Calculated properties

With r²SCAN+rVV10, we obtain for Mn4Rh4Bi3Sb (P-43m) a formation enthalpy of -0.27 eV/atom. With r²SCAN+rVV10, we obtain for WNbS2Se2 (Cm, #8) a calculated bandgap of 0.00 eV. Calculations on Pd3Ge2 (P-3m1, #164) with hybrid DFT (HSE06) (remark: without LO-TO splitting) yield a highest-frequency Γ mode without LO–TO splitting of 198 cm⁻¹. Calculations on KCu2SbSe4 (I-42m) with DFT (r2SCAN) yield a min. optical phonon freq. at Γ (imag. as negative) of 21.99 cm⁻¹. In the lab, unstrained ZnV2O6 (C2) shows a volume of 11.07 Å³/atom (diffraction). With MACE-MPA-0 (machine-learned potential), we obtain for ZnV2O6 (Amm2, #38) ((001)-plane biaxial strain: +1%) a volume of 16.1 Å³ per atom. Calculations on Mg3Ca (I4/mmm, #139) with r²SCAN+SOC yield a volume of 26.9 Å³ per atom. With PET-OMat-S (machine-learned potential), we obtain for Hg2SSe (P3m1, #156) a G_H of 14.66 GPa, an aggregate Young's modulus Y (VRH) of 39.63 GPa, a total energy with respect to the I-42d structure of 4.49 meV/atom, a polycrystalline Poisson's ratio ν (Hill average) of 0.352, a longitudinal sound velocity v_l (polycrystalline) of 2.955 km s⁻¹ and a S-wave velocity of the polycrystalline material of 1.412 km s⁻¹. Calculations on Na3LuO3 (Pm-3m, #221) with DFT (r2SCAN) yield a formation enthalpy of -2.34 eV/atom. Calculations on SrMg2Ti2O7 (Imm2) (-3% uniaxial strain along [100], other dimensions held) with hybrid DFT (HSE06) yield a calculated lowest direct bandgap of 4.660 eV. Calculations on LaTlSe2 (R-3m, #166) with DFT (r2SCAN) yield a min. optical phonon freq. at Γ (imag. as negative) of 40.37 cm⁻¹. Calculations on LiTlRuH6 (P312, #149) with PET-OMat-S (machine-learned potential) (remark: without LO-TO splitting) yield a highest-frequency Γ mode without LO–TO splitting of 1978 cm⁻¹. Calculations on FeCoNi2 (P4/mmm) with HISS (remark: doubtful: it relaxed to a cell whose proportions differ from the given one's by over 8%) yield a magnetic moment of 1.64 μ_B/atom. With SCAN+rVV10, we obtain for Sr3Ga2S6 (I4/mmm, #139) a near-Fermi-level density of states (DOS, window half-width ≈ 0.4 eV) of 0.137 states/eV per atom. Calculations on Li4CuNBr2 (Immm, #71) with DFT (r2SCAN) (remark: doubtful) yield a hole effective mass (harmonic mean over directions) of 1.092 m0. With PET-OMat-S (machine-learned potential), we obtain for Sc2NbVO7 (Cm, #8) a min. optical phonon freq. at Γ (imag. as negative) of 85.46 cm⁻¹. Calculations on Cu2ZnSiSe2Te2 (Fmm2, #42) (+2% axial strain in the [001] direction) with LDA+U yield a calculated lowest direct bandgap of 0.203 eV. With GW (G0W0 from r²SCAN), we obtain for Mg2ZnO3 (I4/mmm, #139) a calculated lowest direct bandgap of 5.778 eV. Calculations on TiAgAl5 (P4/mmm, #123) with optB86b-vdW yield a formation enthalpy of -0.13 eV/atom. With hybrid DFT (HSE06), we obtain for Ta3VW2C3 (P3m1, #156) a formation enthalpy of -0.48 eV/atom. Calculations on KB3S5 (P1) (-2.4% uniaxial strain along [010]) with hybrid DFT (HSE06) (remark: doubtful: two programs disagree under PBEsol) yield a c of 6.451 angstrom. Calculations on Ti3Pt3Pb2Si (P3m1, #156) with DFT (r2SCAN) yield a ρ of 11.12 g cm⁻³, an average nearest-neighbor distance of 2.582 angstrom, a unit cell dimension a of 4.321 angstrom, a c of 10.82 angstrom and an average distance from the Pb site to its 4 nearest neighbors of 2.720 angstrom. Calculations on La6SbAs3Se2 (C2) with hybrid DFT (HSE06) yield a volume of 29.9 Å³ per atom. Calculations on CuAlC4N4 (P-43m, #215) with DFT (PBEsol) (remark: without LO-TO splitting) yield a highest-frequency Γ mode without LO–TO splitting of 2224 cm⁻¹. With PET-MAD-S 1.6 (machine-learned potential), we obtain for BaPH (R3m, #160) a bulk elastic modulus of 36 GPa.